Benchmark for TlTeF5 (Pnma)

Volume: calculated: r²SCAN+rVV10 16.66 Å³/atom; r²SCAN 17.57 Å³/atom | measured: 17.93 Å³/atom (diffraction)